| compound | space group | theory | remark | result | experiment |
|---|---|---|---|---|---|
| orthorhombic ZnNiBO4 | Pnma | r2SCAN+U | the magnetic order is undecided | maximum local moment m_max 1.03 μB; saturation magnetisation μ_0M_s 0.19 T; min(E_non-FM) − EFM 1 meV per magnetic atom | - |
| NaCl-type chromium monoselenide | - | r2SCAN | - | maximum local moment m_max 3.62 μB; saturation magnetisation μ_0M_s 0.00 T; absolute DOS spin polarization at EF 0.00 %; min(E_non-FM) − EFM -15 meV per magnetic atom | CrSe (P63/mmc): ordered moment 2.9 μB (powder, for Cr, in the basal plane, neutron diffraction) |
| MnFeBO4 | Pnma | r2SCAN+U | - | maximum local moment m_max 4.15 μB; saturation magnetisation μ_0M_s 0.00 T; min(E_non-FM) − EFM -88 meV per magnetic atom | - |
| tetragonal intermetallic MnNiRhAl2 | I4mm | r2SCAN | the magnetic order is undecided | maximum local moment m_max 3.56 μB; saturation magnetisation μ_0M_s 0.71 T; absolute DOS spin polarization at EF 33 %; min(E_non-FM) − EFM 1 meV per magnetic atom | - |
| triclinic silver ruthenium oxide (Ag4RuO5) | P-1 | HSE06 | the magnetic order is undecided | maximum local moment m_max 1.43 μB; saturation magnetisation μ_0M_s 0.00 T | - |
| Ca2VO3 | P-3m1 | r2SCAN+U | - | maximum local moment m_max 2.22 μB; saturation magnetisation μ_0M_s 0.00 T; min(E_non-FM) − EFM -101 meV per magnetic atom | - |
| orthorhombic Au2(O2)F6 | Ibam | r2SCAN+rVV10 | - | maximum local moment m_max 0.56 μB; saturation magnetisation μ_0M_s 0.00 T; min(E_non-FM) − EFM -23 meV per magnetic atom | - |
| orthorhombic iron cobalt boride (FeCo2B) | Cmcm | r2SCAN | - | maximum local moment m_max 2.85 μB; saturation magnetisation μ_0M_s 1.73 T; absolute DOS spin polarization at EF 56 %; min(E_non-FM) − EFM 76 meV per magnetic atom | - |
| monoclinic strontium scandium iridium oxide (SrSc2IrO6) | P21/c | r2SCAN | - | maximum local moment m_max 0.35 μB; saturation magnetisation μ_0M_s 0.00 T; min(E_non-FM) − EFM -32 meV per magnetic atom | - |
| orthorhombic lutetium vanadium oxide (Lu2VO5) | P212121 | r2SCAN+U | the magnetic order is undecided | maximum local moment m_max 0.76 μB; saturation magnetisation μ_0M_s 0.12 T; min(E_non-FM) − EFM 0.0 meV per magnetic atom | - |
| trigonal intermetallic Zr2Ta2Mn3 | P3m1 | r2SCAN | - | maximum local moment m_max 3.20 μB; saturation magnetisation μ_0M_s 0.23 T; absolute DOS spin polarization at EF 10 %; min(E_non-FM) − EFM -173 meV per magnetic atom | - |
| trigonal scandium zirconium nitride (Sc4ZrN2) | P-3m1 | r2SCAN | the magnetic order is undecided | maximum local moment m_max 0.43 μB; saturation magnetisation μ_0M_s 0.06 T; absolute DOS spin polarization at EF 18 %; min(E_non-FM) − EFM 0.0 meV per magnetic atom | - |